Al2CoPt2 in #44 was studied in EAM (force field), where its frequency of the lowest Γ-point optical mode (negative values denote imaginary frequencies) equals 79.33 cm-1.

Within revTPSS, Se2Te5Zn7 in #160 (biaxially strained by -2.4% in the (0001) plane) is found to have a directional harmonic mean hole mass ⟨1/mh*⟩⁻¹ of 0.243 mₑ.

Within DFT (PBE), HfO6Pb2Ru in #99 (remark: doubtful) is found to have a spin polarisation of the electronic states near the Fermi level of -46.66 % and a largest single-site spin moment (m_max) of 0.965 μB.

L12 FeNi3 in #221 was studied in DFT (PBEsol), where its net spin moment equals 1.19 μ_B/atom. Measurements on FeNi3 (Pm-3m) find a saturation moment per atom of 1.2 μB (Cu3Au type, 0 K, ordered state).

GeSi3TaW in #99 (shear strain of +6.75% between the [100] and [001] directions) was studied in DFT (PBEsol), where its mean NN distance equals 2.601 Å, its minimum first-shell distance around Ta equals 2.613 Å and its largest Ta–ligand distance in the first coordination shell equals 2.737 Å.

AlBrLiP in #186 was studied in DFT (PBEsol), where its D(E) averaged from about 0.2 eV below to about 0.2 eV above EF equals 0.303 states/eV per atom.

Within rev-vdW-DF2, Si3C2Ge in P3m1 (at 6 GPa) (remark: doubtful: the average over energy may be far from the value at the Fermi level itself, and can even change the other way) is found to have a D(E) averaged from about 0.4 eV below to about 0.4 eV above EF of 0.213 states/eV per atom.

Al2HfO6Sr in #123 was studied in revPBE, where its volume equals 10.5 A^3/atom.

Within DFT (PBE), galena (PbS) (relaxed from R3m) is found to have a bulk modulus B of 55 GPa. Experiment gives PbS (Fm-3m) a bulk modulus of 52.9 GPa.

AlCuPtRh in #216 was studied in DFT (PBE), where its D(E) averaged from about 0.2 eV below to about 0.2 eV above EF equals 0.748 states/eV per atom and its avg. Fermi velocity vF equals 3.746 10⁵ m/s.

LaRh3 in #166 (under 6 GPa) was studied in PET-OMat-S (machine-learned potential), where its volume equals 17.7 A^3/atom. Experimentally, LaRh3 (R-3m) at ambient pressure has a volume of 18.06 Å³/atom (diffraction).

Within DFT (PBE), Cd2MgSSe2 in #44 (biaxially strained by -2.4% in the (001) plane) is found to have a largest Se–ligand distance in the first coordination shell of 2.656 Å and a (001) out-of-plane strain of 3.277 %.

CFe6Ga2 in #123 (biaxially strained by -3.6% in the (100) plane) was studied in WC, where its D(E) averaged from about 0.2 eV below to about 0.2 eV above EF equals 0.801 states/eV per atom, its spin polarisation of the electronic states near the Fermi level equals -55.88 % and its largest single-site spin moment (m_max) equals 1.978 μB.

HfO4Zr in #115 (under 6 GPa) was studied in DFT (PBE), where its electron effective mass m* equals 0.85 mₑ.

PbSb2O6-type CaO6Sb2 (+2.4% (10-10) biaxial strain, out-of-plane dimension fixed) was studied in WC, where its calculated energy gap equals 2.43 eV. When unstrained CaO6Sb2 (layered structure, P-31m) is measured, the band gap is 3.6 eV.

Within HSEsol, a sheet of PbSe (remark: doubtful) is found to have an E_vac − E_VBM of 5.11 eV.

Within DFT (PBE), Al13Mn4Si4 in #216 is found to have a formation energy per atom of -0.22 eV/atom.

Within SevenNet-0 (machine-learned potential), C6Cr2Ta3Ti in #143 is found to have an elastic tensor component C44 of 46.64 GPa, a VRH Poisson's ratio of 0.393, a longitudinal wave velocity of the polycrystalline aggregate of 5.120 km s⁻¹, a S-wave velocity of the polycrystalline material of 2.153 km s⁻¹ and a θD^el of 325.6 K.

Ti5NbC3N3 in P3m1 was studied in DFT (PBE), where its formation energy per atom equals -1.26 eV/atom.

LiO6OsPb2 in #225 was studied in DFT (PBE), where its volume equals 12.7 A^3/atom.

Within DFT-LDA, hcp Tl is found to have a D(E) averaged from about 0.2 eV below to about 0.2 eV above EF of 0.456 states/eV per atom, an avg. Fermi velocity vF of 10.61 10⁵ m/s, an isotropically averaged Drude plasma energy of 7.211 eV, a ħω_p,ab of 6.674 eV, a Drude ħω_p (c-axis component) of 8.179 eV and a (ρλ)_avg over directions of 11.73 10⁻¹⁶ Ω m².

Br2Cl3K5 in #166 was studied in DFT (PBEsol), where its lattice parameter a equals 4.501 Å, its cell parameter along the c axis equals 55.25 Å, its mass per unit volume equals 2.373 g/cm³, its mean NN distance equals 3.165 Å, its minimum first-shell distance around Br equals 3.248 Å and its largest Br–ligand distance in the first coordination shell equals 3.248 Å.

Within DFT (r2SCAN), Pb3SeTe4Zn2 in #12 (uniaxial strain ε = +1.6% along [100]) is found to have a calculated energy gap of 0.57 eV.

Li7O6Ta in #146 was studied in HSE06@PBE, where its calculated energy gap equals 6.38 eV.